{"formula": "Mo2WPt6CuNi2", "sg": "Cmmm", "xc": "DFT (r2SCAN)", "density ρ [g/cm³]": 16.88, "mean distance to the closest neighbouring atom [Å]": 2.666, "a-axis lattice constant [Å]": 3.871, "b lattice parameter [Å]": 11.62, "c-axis length [Å]": 7.556, "mean nearest-neighbour (NN) distance of copper for a coordination number of 12 [Å]": 2.697}
{"formula": "Ti2Nb4CN5", "sg": "P1", "case": "B substituting for N (site 1 of 5), 1 in 15", "xc": "HSE12s", "D(E) averaged from about 0.4 eV below to about 0.4 eV above EF [states/eV per atom]": 0.326}
{"formula": "wolframite-type O4WZn", "case": "Mn on the W site (Mn_W), 1/4 substitution", "xc": "DFT (r2SCAN)", "total magnetic moment per cell [μ_B]": 1, "maximum site-projected spin moment [μ_B]": 1.168}
{"formula": "CrMgO4", "sg": "No. 12", "case": "neutral vacancy on the O sublattice (V_O) (site 2 of 5), calculated in a cell of 24 atoms", "xc": "TM", "remark": "doubtful", "calculated largest Eg near the Fermi energy [eV]": 0.905}
{"formula": "BaInZn", "sg": "No. 12", "case": "(010) face, film thickness 10.0 Å", "xc": "DFT-PBEsol", "D(E) averaged from about 0.2 eV below to about 0.2 eV above EF [states/eV per atom]": 0.687}
{"formula": "Ag2O4W", "sg": "No. 58", "measured": "Ag2O4W (Fd-3m): band gap 3.21 eV (powder, diffuse reflectance)", "xc": "AM05", "calculated largest Eg near the Fermi energy [eV]": 1.216, "calculated E_LUMO − E_HOMO [eV]": 1.216}
{"formula": "RuPt5Ag4Cu4", "sg": "P1", "xc": "DFT-PBEsol", "mean nearest-neighbour (NN) distance of ruthenium for a coordination number of 12 [Å]": 2.713}
{"formula": "zircon-type LuO4V", "sg": "No. 141", "case": "Ag on the Lu site (Ag_Lu), 1/6 substitution", "xc": "DFT (r2SCAN)", "total magnetic moment per cell [μ_B]": 2, "maximum site-projected spin moment [μ_B]": 0.610}
{"formula": "L12 Ni3Pt", "xc": "DFT (r2SCAN)", "D(E) averaged from about 0.4 eV below to about 0.4 eV above EF [states/eV per atom]": 1.159, "spin polarisation of the electronic states near the Fermi level [%]": -71.59, "maximum site-projected spin moment [μ_B]": 0.852}
{"formula": "CsI6NbRb", "sg": "No. 216", "xc": "r2SCAN+rVV10", "D(E) averaged from about 0.4 eV below to about 0.4 eV above EF [states/eV per atom]": 0.781}
{"formula": "L12 FePt3", "measured": "ordered moment 3.3 μB (for Fe)", "xc": "OFR2", "remark": "not the ground state", "D(E) averaged from about 0.4 eV below to about 0.4 eV above EF [states/eV per atom]": 0.988, "spin polarisation of the electronic states near the Fermi level [%]": -34.38, "maximum site-projected spin moment [μ_B]": 3.319}
{"formula": "Pt3Se10Zr2", "sg": "No. 12", "xc": "r2SCAN+rVV10", "cell volume per atom [Å^3/atom]": 23.4}
{"formula": "AgSn5", "sg": "No. 69", "case": "Cu on the Ag site (Cu_Ag), 1/4 substitution", "xc": "rev-vdW-DF2", "remark": "doubtful: it includes the strain energy of another functional's geometry", "substitutional energy [eV]": 0.13}
{"formula": "S5SeZn6", "sg": "No. 5", "case": "(100) face, film thickness 17.2 Å", "xc": "DFT (LDA)", "remark": "doubtful: it includes the strain energy of another functional's geometry", "surface energy γ [J m-2]": 0.63}
{"formula": "LiCu3AgZn4", "sg": "Imm2", "xc": "DFT (r2SCAN)", "density ρ [g/cm³]": 7.899, "mean distance to the closest neighbouring atom [Å]": 2.585, "a-axis lattice constant [Å]": 3.735, "b lattice parameter [Å]": 8.026, "c-axis length [Å]": 7.952, "mean nearest-neighbour (NN) distance of silver for a coordination number of 12 [Å]": 2.696}
{"formula": "Ca2Pt4Ga3Al", "sg": "P-4m2", "case": "neutral Pt vacancy (site 2 of 3), 30-atom cell, from the pure elements", "xc": "rev-vdW-DF2", "remark": "doubtful: it includes the strain energy of another functional's geometry", "ΔEf [eV]": 1.76}
{"formula": "Sb2SrZn", "sg": "No. 139", "xc": "DFT-PBEsol", "C44 [GPa]": 18.55, "isotropic Poisson ratio (VRH)": 0.264, "vL (polycrystal) [km s⁻¹]": 3.485, "polycrystalline shear wave velocity [km s⁻¹]": 1.975, "θD from the mean sound velocity [K]": 218.9}
{"formula": "PdAg5Sn2", "sg": "P3m1", "xc": "DFT (r2SCAN)", "D(E) averaged from about 0.4 eV below to about 0.4 eV above EF [states/eV per atom]": 0.319}
{"formula": "Co3Ni2", "sg": "No. 166", "case": "(10-11) face, film thickness 8.5 Å", "xc": "GAM", "calculated electronic band gap [eV]": 0.00}
{"formula": "BaGe2RhSn", "sg": "No. 42", "xc": "hybrid DFT (HSE06)", "calculated electronic band gap [eV]": 0.00}
{"formula": "CaNiGa2", "sg": "Cmcm", "case": "(110) surface, 11.2 Å film", "xc": "DFT-PBEsol", "vacuum work function [eV]": 4.45}
{"formula": "KLiS", "case": "slab model of the (100) surface, roughly 13 angstroms thick", "xc": "DFT (LDA)", "ionisation energy [eV]": 4.06}
{"formula": "La2FePdO6", "sg": "R-3", "case": "(11-20) surface, 8.5 Å film", "xc": "hybrid DFT (HSE06)", "remark": "not the ground state", "ionisation energy [eV]": 5.88}
{"formula": "Co2O7P2", "sg": "No. 12", "case": "(110) face, film thickness 10.0 Å", "xc": "hybrid DFT (HSE06)", "ionisation energy [eV]": 7.77}
{"formula": "elpasolite CrF6NaRb2", "case": "(110) face, film thickness 8.9 Å", "xc": "HISS", "EA [eV]": 1.71}
{"formula": "BiBrMnS2", "sg": "No. 12", "case": "(100) face, film thickness 6.2 Å", "xc": "hybrid DFT (HSE06)", "remark": "not the ground state", "calculated electronic band gap [eV]": 1.20}
{"formula": "Ti8Ta", "sg": "I4/mmm", "case": "(110) surface, 18.4 Å film", "xc": "DFT-PBEsol", "D(E) averaged from about 0.2 eV below to about 0.2 eV above EF [states/eV per atom]": 1.777}
{"formula": "As2O8Zn3", "sg": "No. 2", "xc": "SCAN+rVV10", "direction-averaged hole mass mh (harmonic mean) [mₑ]": 1.685}
{"formula": "B2Ni3Pd", "sg": "No. 42", "case": "(110) face, film thickness 3.7 Å", "xc": "DFT (r2SCAN)", "remark": "doubtful: the cells may differ in a second way, such as a distortion that only some of them made, so their differences needn't come from the stated change", "surface energy γ [J m-2]": 1.88}
{"formula": "Ag4As2Ba", "sg": "No. 136", "xc": "PET-MAD-S 1.6 (machine-learned potential)", "Voigt–Reuss–Hill shear modulus [GPa]": 25.60, "Hill-averaged Young's modulus [GPa]": 67.53, "C11 [GPa]": 86.86, "C12 [GPa]": 56.18, "C13 [GPa]": 43.47, "C33 [GPa]": 99.09}
{"formula": "ordered Sn0.5Si1.5GeC", "sg": "No. 42", "case": "(110) face, film thickness 9.8 Å", "xc": "DFT (r2SCAN)", "EA [eV]": 4.52}
{"formula": "Pb4S2Se3Sn", "sg": "No. 166", "xc": "SevenNet-0 (machine-learned potential)", "cell volume per atom [Å^3/atom]": 28.4}